Computed values

Cl6K2W (space group Fm-3m, cubic), (001) plane strained biaxially by +1%, remaining dimensions unchanged; r2SCAN meta-GGA; density of states within about 0.2 eV of the Fermi energy 1.183 states/eV per atom; ΔE vs. the undeformed cell 0.404 meV/atom; average in-plane stress (σ_xx + σ_yy)/2 (tensile > 0) 0.386 GPa
Cu2O4PbSi (space group Pmmm, orthorhombic); r2SCAN meta-GGA; density of states within about 0.2 eV of the Fermi energy 0.197 states/eV per atom
ZrTiVN3 (space group P3m1), -3% biaxial strain in the (11-20) plane, other dimensions held; r2SCAN meta-GGA; density of states within about 0.2 eV of the Fermi energy 0.451 states/eV per atom
Ge2Ni3PdSi2 (space group Pm, monoclinic); PBE+rVV10L; density of states within about 0.2 eV of the Fermi energy 0.287 states/eV per atom
AlF2P2Sb (space group P2/m, monoclinic); DFT (PBE); density of states within about 0.2 eV of the Fermi energy 0.299 states/eV per atom
Co5Pd (space group R32, rhombohedral), -3% [1-100] uniaxial strain, lateral dimensions fixed; SCAN; density of states within about 0.2 eV of the Fermi energy 0.711 states/eV per atom; spin polarization near the Fermi level -66.44 %; highest spin magnetic moment among all atomic sites 1.875 μ_B
antiperovskite CGaMn3 (space group Pm-3m, cubic); DFT (PBEsol); density of states within about 0.2 eV of the Fermi energy 0.736 states/eV per atom; spin polarization near the Fermi level -38.40 %; highest spin magnetic moment among all atomic sites 1.335 μ_B; vs experiment: ordered moment = 1.8 μB (for Mn, neutron diffraction)
Pb2Pd (space group I4/mcm, tetragonal); r2SCAN meta-GGA; density of states within about 0.2 eV of the Fermi energy 0.465 states/eV per atom
TaCrAlC (space group P63mc); r2SCAN meta-GGA; density of states within about 0.2 eV of the Fermi energy 0.507 states/eV per atom
RuPd (space group P4/mmm); DFT (PBE); density of states within about 0.2 eV of the Fermi energy 1.577 states/eV per atom; average Fermi velocity 3.716 10⁵ m/s
HfSi (space group Cmmm, orthorhombic), lattice fixed to that of TiSi; DFT (PBEsol); density of states within about 0.2 eV of the Fermi energy 0.326 states/eV per atom; average Fermi velocity 6.891 10⁵ m/s
ordered Sn0.625Ge0.375 (space group Cm, monoclinic); DFT-LDA; density of states within about 0.2 eV of the Fermi energy 0.085 states/eV per atom
rhombohedral Bi (space group R-3m), +4.5% shear strain between [0001] and [11-20]; DFT (PBE) (remark: doubtful: the average over energy may be far from the value at the Fermi level itself, and can even change the other way); density of states within about 0.2 eV of the Fermi energy 0.091 states/eV per atom
Pb2NbZrO6 (space group Fm-3m), +1% uniaxial strain along [110]; r2SCAN+rVV10; density of states within about 0.2 eV of the Fermi energy 0.380 states/eV per atom; ΔE vs. the undeformed cell 0.359 meV/atom; applied uniaxial stress (σ > 0 for tension) 0.802 GPa
C4Hf3Ta3 (space group P3m1, trigonal); revPBE; density of states within about 0.2 eV of the Fermi energy 0.467 states/eV per atom
MoNbSe4 (space group P-6m2); r2SCAN meta-GGA; density of states within about 0.2 eV of the Fermi energy 0.440 states/eV per atom
NiSe (space group P4_2/mmc, tetragonal); r2SCAN meta-GGA (remark: doubtful: the average over energy may be far from the value at the Fermi level itself, and can even change the other way); density of states within about 0.2 eV of the Fermi energy 0.526 states/eV per atom
Ta3TiC4 (space group Cmmm); WC; density of states within about 0.2 eV of the Fermi energy 0.320 states/eV per atom
GaGe2SbTe5 (space group P3m1, trigonal), under biaxial strain of +0.75% in the (0001) plane; revPBE; density of states within about 0.2 eV of the Fermi energy 0.255 states/eV per atom
CrB-type SiSr, under biaxial strain of +2.4% in the (100) plane; DFT (PBEsol); density of states within about 0.2 eV of the Fermi energy 0.352 states/eV per atom
C4Ti2VZr (space group Pmmm, orthorhombic), (001) plane strained biaxially by -3.6%, remaining dimensions unchanged; DFT (PBE); density of states within about 0.2 eV of the Fermi energy 0.295 states/eV per atom; ΔE vs. the undeformed cell 57.22 meV/atom; average in-plane stress (σ_xx + σ_yy)/2 (tensile > 0) -25.95 GPa
N5Nb3Ti2 (space group C2/m, monoclinic); DFT (PBEsol); density of states within about 0.2 eV of the Fermi energy 0.425 states/eV per atom
IrAl3 (space group Pmm2); BLYP; density of states within about 0.2 eV of the Fermi energy 0.303 states/eV per atom; average Fermi velocity 4.771 10⁵ m/s
WMoN2 (space group P63/mmc), +3% biaxial strain in the (0001) plane, other dimensions held; DFT (PBEsol); density of states within about 0.2 eV of the Fermi energy 0.386 states/eV per atom; ΔE vs. the undeformed cell 46.12 meV/atom; average in-plane stress (σ_xx + σ_yy)/2 (tensile > 0) 23.38 GPa
CoNiRuSi6 (space group I4mm, tetragonal), 3 GPa; TPSS; density of states within about 0.2 eV of the Fermi energy 0.348 states/eV per atom
Mg3ZnTe4 (space group Pm-3m); DFT (PBEsol) (remark: doubtful); density of states within about 0.2 eV of the Fermi energy 0.176 states/eV per atom
Al2BiO6Ti (space group R32, rhombohedral); DFT (PBEsol); density of states within about 0.2 eV of the Fermi energy 0.322 states/eV per atom; spin polarization near the Fermi level 99.70 %; highest spin magnetic moment among all atomic sites 0.912 μ_B
fcc Fe; DFT (PBEsol) (remark: not the ground state); density of states within about 0.2 eV of the Fermi energy 1.638 states/eV per atom; average Fermi velocity 3.706 10⁵ m/s; highest spin magnetic moment among all atomic sites 0.000 μ_B; vs experiment: ordered moment = 0.7 μB (fcc, for Fe, metastable fcc phase)
Ir2Pd3 (space group Immm, orthorhombic); DFT (PBEsol); density of states within about 0.2 eV of the Fermi energy 1.337 states/eV per atom
B4Co3Fe (space group Pm, monoclinic); DFT (PBE); density of states within about 0.2 eV of the Fermi energy 0.498 states/eV per atom; spin polarization near the Fermi level -46.93 %; highest spin magnetic moment among all atomic sites 1.024 μ_B
Bi2GaSbTe6 (space group Cm, monoclinic); rev-vdW-DF2 (remark: doubtful); density of states within about 0.2 eV of the Fermi energy 0.156 states/eV per atom
B2Co3Gd (space group P6/mmm, hexagonal); r2SCAN meta-GGA; density of states within about 0.2 eV of the Fermi energy 0.397 states/eV per atom; spin polarization near the Fermi level -18.62 %; highest spin magnetic moment among all atomic sites 6.770 μ_B